formula & symmetry & method & volume [Å³ per atom] & lab value \\
\hline
V₃Au & Cmmm, orthorhombic & r²SCAN & 15 & V3Au (Pm-3m): volume = 15.57 Å³/atom (diffraction) \\
Cs₆Rb₂Au₂O & C2/m, monoclinic & r²SCAN & 65 & - \\
Cs2KAlSb2 & Ibam & r2SCAN+rVV10 & 40 & - \\
Nd₂Co₅B₂ & Cmcm, orthorhombic & r²SCAN & 13 & - \\
Fr4KLiGa2F12 & R-3m & r²SCAN & 18 & - \\
Y2ScMgC & P4/mmm & r²SCAN & 23 & - \\
C₁₃H₁₃ClN₄O & P1̄, triclinic & r2SCAN+rVV10 & 9 & - \\
V5Mn4Ga & P4/mmm & r²SCAN & 14 & - \\
K₃Tl₂GaBr₆ & C2/m, monoclinic & r2SCAN+rVV10 & 35 & - \\
AuCrS₄ & P2/m, monoclinic & r²SCAN & 20 & - \\
Rh₅Ge₇ & I4mm, tetragonal & r²SCAN & 16 & - \\
LiPaN₂ & I4₁/amd, tetragonal & r²SCAN & 14 & - \\
Nb₂Mn₃Sn & P6₃/mmc, hexagonal & r²SCAN & 16 & - \\
C7H10N2O6 & P21 & r2SCAN+rVV10 & 9 & - \\
Hf₂Nb₄C₃P₃ & C2/c, monoclinic & r²SCAN & 14 & - \\
Ca₃Pd₂Ga₉ & Immm, orthorhombic & r²SCAN & 18 & - \\